PBE+D3(BJ) gives Bi1 F1 In2 in P4/nmm, #129 a DOS near EF (about ±0.2 eV) of 0.272 states/eV per atom.

PBEsol gives C2 Ge1 Si2 Sn1 in Cm, #8 (-3% [001] uniaxial strain) a DOS near EF (about ±0.2 eV) of 0.080 states/eV per atom, a strain-induced change in total energy of 5.781 meV atom⁻¹ and a σ_uniaxial (tensile > 0) of -4.027 GPa.

LDA+U predicts that In1 Mn1 O3 in P6_3/mmc, #194 (nonmagnetic calculation) has a DOS near EF (about ±0.2 eV) of 0.702 states/eV per atom.

LDA predicts that NbSe2 in R-3m has a DOS near EF (about ±0.2 eV) of 0.594 states/eV per atom and an average band velocity magnitude at EF of 4.744 10⁵ m/s.

LDA predicts that Rh2 Sb1 in Fm-3m, #225 has a DOS near EF (about ±0.2 eV) of 0.423 states/eV per atom and an average band velocity magnitude at EF of 6.963 10⁵ m/s.

PBEsol predicts that CsCl-type CoAl (at the lattice parameters of CoFe) has a DOS near EF (about ±0.2 eV) of 0.439 states/eV per atom, an average band velocity magnitude at EF of 3.122 10⁵ m/s and a maximum atom-resolved spin moment of 0.000 Bohr magnetons.

PBEsol predicts that O3 Ru1 Sr1 in I4/mcm, #140 (+1.6% biaxial (001) strain at constant perpendicular cell length) has a DOS near EF (about ±0.2 eV) of 0.547 states/eV per atom, a spin polarization near the Fermi level of -22.36 %, a maximum atom-resolved spin moment of 0.890 Bohr magnetons, a strain-induced change in total energy of 7.238 meV atom⁻¹ and an average in-plane stress (tensile positive) of 6.106 GPa. In experiments on O3 Ru1 Sr1 (Pnma), the ordered moment is 1.4 μB (for Ru, at a low temperature, by neutron diffraction, on a powder).

MS2 predicts that C1 Ge1 Si1 Sn1 in Pmm2, #25 has a DOS near EF (about ±0.2 eV) of 0.326 states/eV per atom and an average band velocity magnitude at EF of 7.692 10⁵ m/s.

LAK predicts that Fe2PtNi in Pmmm (-1.6% biaxial strain in the (010) plane) has a DOS near EF (about ±0.2 eV) of 0.508 states/eV per atom, an average band velocity magnitude at EF of 5.247 10⁵ m/s, a spin polarization near the Fermi level of -51.78 % and a maximum atom-resolved spin moment of 3.065 Bohr magnetons.

PBEsol predicts that Cu1 Sn4 in Ccce, #68 (-3% [010] uniaxial strain) (remark: doubtful) has a DOS near EF (about ±0.2 eV) of 0.466 states/eV per atom.

r²SCAN gives antiperovskite Co3SnC (+1.2% (001) biaxial strain) a DOS near EF (about ±0.2 eV) of 0.384 states/eV per atom, a spin polarization near the Fermi level of -40.59 % and a maximum atom-resolved spin moment of 1.048 Bohr magnetons.

r²SCAN predicts that Hf1 Mo1 N2 in P-3m1, #164 (-0.8% (11-20) biaxial strain) has a DOS near EF (about ±0.2 eV) of 0.287 states/eV per atom, an average band velocity magnitude at EF of 3.930 10⁵ m/s, a strain-induced change in total energy of 2.794 meV atom⁻¹ and an average in-plane stress (tensile positive) of -5.448 GPa.

PBE gives InLiS in P4/mmm a DOS near EF (about ±0.2 eV) of 0.340 states/eV per atom, an average band velocity magnitude at EF of 6.270 10⁵ m/s, a GH of 17.61 GPa, a Young's modulus (Voigt–Reuss–Hill average) of 44.18 GPa, an elastic stiffness c11 of 62.59 GPa and an elastic stiffness c12 of 12.60 GPa.

PBE gives Ge2 Si3 Sn5 in R3m, #160 (-1.5% [0001] uniaxial strain) (remark: doubtful) a DOS near EF (about ±0.2 eV) of 0.096 states/eV per atom.

LDA gives Re1 W1 in Pm-3m, #221 a DOS near EF (about ±0.2 eV) of 0.860 states/eV per atom, an average band velocity magnitude at EF of 6.468 10⁵ m/s, a direction-averaged Drude plasma frequency of 8.847 eV and a directionally averaged resistivity–mean free path product of 4.691 10⁻¹⁶ Ω m².

LAK gives Cr2 Hf1 N3 in I4/mmm, #139 a DOS near EF (about ±0.2 eV) of 0.242 states/eV per atom, a spin polarization near the Fermi level of 22.17 % and a maximum atom-resolved spin moment of 2.923 Bohr magnetons.

PBEsol predicts that Ge1 Sn1 in F222, #22 (-3.6% biaxial (100) strain at constant perpendicular cell length) has a DOS near EF (about ±0.2 eV) of 0.401 states/eV per atom, a strain-induced change in total energy of 32.81 meV atom⁻¹ and an average in-plane stress (tensile positive) of -7.030 GPa.

PBEsol predicts that Si2GeSn in P3m1 has a DOS near EF (about ±0.2 eV) of 0.120 states/eV per atom.

r²SCAN gives PtNi2Si6 in P-3m1 (on the lattice of CoNi2Si6) a DOS near EF (about ±0.2 eV) of 0.239 states/eV per atom.

LDA gives Ge1 Pt1 Si1 Ti1 in Pmc2_1, #26 a DOS near EF (about ±0.2 eV) of 0.587 states/eV per atom.

PBE predicts that Zr2TaNb2N5 in Imm2 (+3% uniaxial strain along [100]) has a DOS near EF (about ±0.2 eV) of 0.389 states/eV per atom and a σ_uniaxial (tensile > 0) of 9.255 GPa.

PBEsol predicts that ε-Cu3Sn in Pmmn, #59 has a DOS near EF (about ±0.2 eV) of 0.265 states/eV per atom.

PBE gives C15 LaNi2 (-1.5% (001) biaxial strain) a DOS near EF (about ±0.2 eV) of 0.584 states/eV per atom, a strain-induced change in total energy of 2.536 meV atom⁻¹ and an average in-plane stress (tensile positive) of -1.810 GPa.

PBE+D3(BJ) predicts that Al1 S2 Se2 Ta1 in Pm, #6 has a DOS near EF (about ±0.2 eV) of 0.192 states/eV per atom.